Simulation summary

Measurements on KZnAs (P63/mmc) find a volume of 26.43 Å³/atom (diffraction). With MACE-MPA-0 (machine-learned potential), we obtain for KZnAs [P-6m2] an atomic volume of 28.0 Å³ per atom.
With HSE06, we obtain for HfTiGeSi3 [C2, no. 5] a calculated VBM–CBM gap of 0.00 eV.
With PET-OMAD-S (machine-learned potential), we obtain for BaZn2Al3 [P6/mmm, no. 191] a bulk modulus B0 of 60 GPa.
Calculations on NiPt [Pm-3m, no. 221] (cell parameters taken from NiAl) with HISS (remark: without LO-TO splitting) yield a highest phonon wavenumber at q = 0 (without LO–TO splitting) of 301 cm-1.
With r2SCAN, we obtain for Zn2Ga2O5 [R3m, no. 160] (remark: without LO-TO splitting) a highest phonon wavenumber at q = 0 (without LO–TO splitting) of 685 cm-1.
Calculations on Ni2Pt2Al [C2/m, no. 12] with MACE-MPA-0 (machine-learned potential) yield a bulk modulus B0 of 194 GPa.
Calculations on ZnSc2SnN4 [I-4, no. 82] with r²SCAN+D3(BJ) yield a low-frequency dielectric constant of 11.6.
With r2SCAN, we obtain for Ba2CuPdSn6 [Amm2] a calculated VBM–CBM gap of 0.00 eV.
With LDA, we obtain for Sc2Se [P63mc] an atomic volume of 21.2 Å³ per atom.
Calculations on Ca2PdO4 [Cmmm, no. 65] with RPA@r²SCAN yield a formation enthalpy of -2.11 eV/atom.
With r2SCAN, we obtain for Sn2SiC [P3m1, no. 156] (+1% [0001] uniaxial strain) a lattice parameter a of 3.881 Å, a unit-cell edge length c of 6.609 Å, a density ρ of 5.345 g/cm3, an average nearest-neighbor distance of 2.320 Å, a shortest C–neighbor distance in the first coordination shell of 2.223 Å and a maximum first-shell bond length around carbon of 2.333 Å.
With PBEsol, we obtain for NaInS [Cmcm] a min. optical phonon freq. at Γ (imag. as negative) of 52.92 cm-1.
With BLYP, we obtain for ZnVN2 [R-3m, no. 166] a formation enthalpy of -0.55 eV/atom.
With PBEsol, we obtain for Nb2MoRu4Ir [P4/mmm] a bulk modulus B0 of 293 GPa.
Calculations on CaYTiPt2 [I-4m2, no. 119] with HSE06 (remark: without LO-TO splitting) yield a highest phonon wavenumber at q = 0 (without LO–TO splitting) of 243 cm-1.
With HISS+SOC, we obtain for Ga3B2P5 [R3m, no. 160] (cell parameters taken from Ga3B2As5) a calculated VBM–CBM gap of 1.67 eV.
In experiments on unstrained NiB (Cmcm), the band gap is 0 eV (metallic, no gap). With MVS, we obtain for NiB [Cmcm, no. 63] (shear strain of +6.75% between the [100] and [010] directions) a calculated VBM–CBM gap of 0.00 eV.
Calculations on In2TeSe [P4mm, no. 99] with PBEsol yield a lattice parameter a of 4.207 Å, a unit-cell edge length c of 6.154 Å, a density ρ of 6.649 g/cm3 and an average nearest-neighbor distance of 2.882 Å.
Calculations on BaSn2 [P-3m1, no. 164] with HSE12s yield a min. optical phonon freq. at Γ (imag. as negative) of 85.19 cm-1.
Calculations on SnSiGe2 [R3m, no. 160] (at 2 GPa) with PET-OMAD-S (machine-learned potential) yield an atomic volume of 24.0 Å³ per atom.
With PET-MAD-S 1.6 (machine-learned potential), we obtain for InAl2BAs4 [Amm2, no. 38] a Debye temperature from elastic constants of 362.2 K.
With r2SCAN, we obtain for Rb2SrCd2S4 [C2/m, no. 12] ((001) in-plane biaxial strain of -2%) a low-frequency dielectric constant of 9.2.
With HSEsol, we obtain for Ti4Zr4Bi3Sb [Amm2, no. 38] (remark: doubtful: the cell and its end members may not have kept one structure) a mixing enthalpy with respect to I4/mmm TiZrBi and I4/mmm TiZrSb of 2.039 meV per atom.
Calculations on Ba2AuInO4 [P4/mmm, no. 123] with PBEsol yield a me* of 0.28 mₑ.